Simulation summary

1. GaAuAgMgCa (C222<sub>1</sub>): DFT-r2SCAN mean atomic volume 21.4 Å³/atom
2. Ta-Pd-Au compound Ta<sub>2</sub>PdAu<sub>3</sub> (P4mm): DFT-HSE06 mean atomic volume 16.8 Å³/atom
3. MgTi2O4 (Fd-3m): TM mean atomic volume 10.9 Å³/atom
4. Ta-Nb-Mo compound Ta<sub>2</sub>NbMo<sub>3</sub> (R-3m): DFT-r2SCAN mean atomic volume 17.3 Å³/atom
5. α-diarsenic tritelluride (C2/m), +1% biaxial strain in the (001) plane: SCAN+rVV10 mean atomic volume 28.9 Å³/atom; vs measured: unstrained As2Te3 (C2/m): volume = 28.45 Å³/atom (diffraction)
6. LaAlS2 (Pm): DFT-HSE06 mean atomic volume 22.1 Å³/atom
7. GaAl3As4 (Cm): PET-OMAD-S (machine-learned potential) mean atomic volume 22.9 Å³/atom
8. Al<sub>3</sub>N<sub>2</sub>As (I-4m2): DFT-HSE06 mean atomic volume 13.6 Å³/atom
9. InCdPTe (R3m): DFT-PBEsol mean atomic volume 29.4 Å³/atom
10. Hf<sub>3</sub>ZrC (hafnium zirconium carbide) (Pm-3m): DFT (LDA) mean atomic volume 18.1 Å³/atom
11. Ba<sub>5</sub>P<sub>4</sub> (barium phosphide) (Cmce): vdW-DF2 mean atomic volume 35.1 Å³/atom; vs measured: Ba5P4 (Pnma): volume = 32.10 Å³/atom (diffraction)
12. LaPdZnGe2 (I-4m2), -1% biaxial strain in the (110) plane: PET-MAD-S 1.6 (machine-learned potential) mean atomic volume 19.0 Å³/atom